DFT results

formula, space group, system, experiment, method, remark, theoretical band-gap energy [eV]
CdAl4Sb4Se, R3m, -2.4% uniaxial strain along [11-20], -, hybrid DFT (HSE06), -, 1.43
AgFeS2, I-4, -, "AgFeS2 (I-42d): band gap 0.88 eV (nanostructure, optical measurements on nanowire ensembles)", hybrid DFT (HSE06), -, 1.89
Cd1 Pb4 S3 Se2, I4/mmm, -2.4% uniaxial strain along [001], -, evGW0@r²SCAN, -, 0.96
Ag6 Si1, R-3m, -, -, hybrid DFT (HSE06), -, 0.00
Ag2ZnSiSSe3, Cm, -, -, hybrid DFT (HSE06), -, 1.93
Cd3 O1 Si1, Imma, -, -, DFT (LDA), -, 0.00
Co4 Ge4 Ni1 Ru1, P4/mmm, -, -, DFT (LDA), -, 0.00
Sn2PtS3Se3, P3m1, +0.5% uniaxial strain along [1-100], -, r²SCAN+D3(BJ), -, 0.45
Cs2In3I2Br3, C2/m, -, -, DD-RSH-CAM, -, 3.57
Hf1 O1 Se1, P4/nmm, "-2.25% biaxial strain in the (110) plane, other dimensions held", -, DD-r²SCANH, -, 1.48
rhombohedral Ba2BiTaO6, -, -, "Ba2BiTaO6 (R-3): band gap 3.2 eV (film, 40 nm, optical absorption)", DFT (r2SCAN), -, 2.90
Pb3 S1 Se2, P-3m1, -1.5% biaxial strain in the (0001) plane, -, DFT (r2SCAN), -, 0.43
C10H8N6, P21, at 1.5 GPa, -, HSE06+D3, -, 4.86
Ge1 Hf2 O8 Sn1, Pmmn, -, -, DFT (r2SCAN), -, 2.81
C5 Mo1 Si4, R3m, +1% biaxial strain in the (0001) plane, -, DFT-PBEsol, -, 0.00
MgIn2Se4 (magnesium indium selenide), I-4, -, -, r²SCAN+D3(BJ), -, 1.90
Mg2 Se1 Te3 Zn2, P3m1, -, -, DFT-PBEsol, -, 1.42
TlIBr6, R-3m, -, -, DFT (r2SCAN), -, 1.42
S6 Sn1 Ta1 Ti1, R3, -0.8% biaxial strain in the (0001) plane, -, HSE06+D3(BJ), -, 0.00
Au9 Fe7, I4/mmm, on the lattice of Fe7Pd9, -, DFT-PBEsol, doubtful, 0.00
alpha′-CoFe, -, +0.8% uniaxial strain along [001], "unstrained CoFe (phase not stated): band gap 0 eV (metallic, no gap)", hybrid DFT (HSE06), -, 0.00
Al1 Cu2 Ga1 O4, P-3m1, -, "CuAl0.5Ga0.5O2 (alloy, R-3m): band gap 2.84 eV (optical absorption)", GW (G0W0@PBE), -, 2.56
C6 Ge1 Si6 Sn1, R3m, -, -, DFT (r2SCAN), -, 0.00
MnFeCoNi5, P4/mmm, -, -, DFT (r2SCAN), -, 0.00
CH4N2S (thiourea), P21/c, -, -, SCAN0, -, 6.51
Hf3 Sn2, P4/mbm, -, -, DFT-PBEsol, -, 0.00
Ta12Cu3Ni, I4/mmm, -, -, hybrid DFT (HSE06), -, 0.00
Ag2ZnSnS4 (silver zinc tin sulfide), Ama2, -, -, TASK, -, 1.07
NbTa5Mo6, Immm, at 3 GPa, -, DFT (r2SCAN), -, 0.00
O8 S1 Se1 Te2, Cm, -0.5% uniaxial strain along [010], -, hybrid DFT (HSE06), -, 4.23
La1 Si2 Sr1 Zn2, P-3m1, -, -, sX-LDA, -, 0.00
Cu5 Ni1 Sn2, Pmm2, on the lattice of AgCu5Sn2, -, TPSS, -, 0.00